Simulation summary

When tetragonal ScCu$_2$ [No. 139] is calculated with DFT (PBEsol) (remark: doubtful: the result may have an error that comes from the set-up or the analysis), the melting temperature T$_m$ is 1068 K. In experiments on it, the melting point is 1263 K.